Calculated properties

Zn4AsPN6 (Cm, no. 8), ε_biax = -1% in the (010) plane by PET-OMAD-S (machine-learned potential) => energy relative to the unstrained cell 2.312 meV/atom, mean in-plane stress, positive in tension -3.345 GPa
magnesium zinc telluride (Mg5ZnTe6) (P-31m, no. 162) by PBEsol+SOC => volume 25.4 Å³/atom
Zr2TiSe4S2 (C2/m) by HISS => calculated smallest direct gap 1.276 eV
Mg-Ga compound MgGa (Pm-3m, no. 221) by optB86b-vdW => calculated band gap 0.00 eV
rock-salt titanium nitride, [001]–[110] shear strain: +2.4% by DFT (r2SCAN) => mean distance to the nearest neighbour 2.116 Å, shortest distance from N to its first shell of neighbours 2.116 Å, longest distance from N to its first shell of neighbours 2.116 Å
Nb4Mo3Ni (Pmmm) by optB86b-vdW => density of states within about 0.2 eV of the Fermi level 0.947 states/eV per atom
sodium thallium aluminum fluoride (NaTl2AlF6) (Fm-3m, no. 225) by DFT (PBEsol) => hole mass (harmonic mean over directions) 1.048 m_e, shear modulus (Hill average) 20.98 GPa, Young's modulus (Hill average) 55.47 GPa, elastic constant C11 81.03 GPa, elastic constant C12 37.30 GPa
barium tin sulfide (Ba3SnS4) (Pmm2, no. 25), at 2 GPa by DFT (r2SCAN) => density 4.704 g/cm³, mean distance to the nearest neighbour 2.904 Å, shortest distance from Sn to its first shell of neighbours 2.597 Å, longest distance from Sn to its first shell of neighbours 2.784 Å, change in volume -7.399 %
lithium strontium phosphide (LiSrP) (R-3m, no. 166) by DFT (PBEsol) => hole mass (harmonic mean over directions) 0.704 m_e, shear modulus (Hill average) 15.64 GPa, Young's modulus (Hill average) 41.17 GPa, elastic constant C11 67.66 GPa, elastic constant C12 18.92 GPa
AlGa2BP4 (R3m, no. 160), ε_biax = -2.25% in the (11-20) plane by DFT (r2SCAN) => calculated smallest direct gap 0.986 eV
TiCu2Sn (P4/mmm) by HSEsol => volume 15.1 Å³/atom
Cu-Ag compound Cu2Ag5 (C2/m, no. 12) by HSEsol+SOC => calculated band gap 0.00 eV
BeSeO4 (I-4) by MACE-MPA-0 (machine-learned potential) => bulk modulus 34 GPa
Ti-Zr-Cr-Mo compound TiZrCrMo3 (R3m, no. 160) by DFT (r2SCAN) (remark: without LO-TO splitting) => highest zone-center phonon frequency 347 cm-1
NaSbSe2 (R-3m) by Hartree-Fock (remark: without LO-TO splitting) => highest zone-center phonon frequency 205 cm-1
YAlF6 (Fm-3m) by DFT (PBEsol) (remark: without LO-TO splitting) => highest zone-center phonon frequency 646 cm-1
scandium antimonide (ScSb) (P6_3/mmc, no. 194) by DFT (r2SCAN) => phonon-limited resistivity at 300 K 22.3 μΩ cm
Ni-Pt-Pd-Bi compound NiPtPd8Bi2 (C2/m, no. 12) by MACE-MPA-0 (machine-learned potential) => bulk modulus 145 GPa
A15 V3Pt (Pm-3n), +0.75% uniaxial strain along [110] by HISS => calculated band gap 0.00 eV; vs experiment: unstrained V3Pt (Pm-3n): band gap = 0 eV (a metal, no gap)
sodium iron lead oxide (NaFePb2O6) (R3, no. 146) by DFT (PBEsol) => calculated band gap 0.00 eV
La-Pd-Cu compound La2PdCu3 (Pmm2, no. 25) by PET-OMat-S (machine-learned potential) => lowest optical phonon at the zone centre (negative if imaginary) 61.87 cm⁻¹
MgLaZn2Ga (I-4m2) by PET-OMat-S (machine-learned potential) => elastic constant C44 41.22 GPa, Poisson's ratio (Hill average) 0.306, longitudinal speed of sound in a polycrystal 4.038 km/s, transverse speed of sound in a polycrystal 2.135 km/s, elastic Debye temperature 256.3 K
In3Ga2B2As7 (R3m) by DFT (PBEsol) => volume 22.3 Å³/atom
barium lanthanum oxide (BaLa2O2) (I4/mmm, no. 139) by DFT-LDA => density of states within about 0.2 eV of the Fermi level 1.157 states/eV per atom
wolframite-type magnesium molybdate (P2/c, no. 13) by MACE-MPA-0 (machine-learned potential) => lowest optical phonon at the zone centre (negative if imaginary) 100.4 cm⁻¹
V-Cr compound VCr (Pm-3m, no. 221) by DFT-LDA => elastic constant C44 36.65 GPa, Poisson's ratio (Hill average) 0.383
cadmium lead sulfide (CdPb4S5) (Immm, no. 71) by hybrid DFT (HSE06) => calculated smallest direct gap 1.261 eV
discandium carbide (Sc2C) (I4_1/amd, no. 141) by DFT (PBEsol) => calculated band gap 0.00 eV
Al3BP4 (P-4m2, no. 115) by GFN1-xTB (tight binding) => volume 19.0 Å³/atom
strontium calcium cadmium sulfide (SrCaCdS3) (C2/c, no. 15), constrained to the SrCaMgS3 lattice by M08-HX => calculated band gap 5.78 eV
magnesium zirconium nitride (MgZr3N) (Pm-3m, no. 221) by DFT (PBEsol) => Drude plasma energy (mean over directions) 3.650 eV, resistivity times mean free path, ρλ (mean over directions) 16.58 10⁻¹⁶ Ω m², Poisson's ratio (Hill average) 0.267, longitudinal speed of sound in a polycrystal 6.395 km/s, transverse speed of sound in a polycrystal 3.604 km/s, elastic Debye temperature 455.7 K
Ti-Pd compound Ti4Pd (I4/mmm, no. 139) by PBEsol+DMFT => largest lasting moment of a d shell in the paramagnet 0.252 μB, largest instantaneous moment of a d shell 1.690 μB, mass enhancement of the quasiparticles 1.230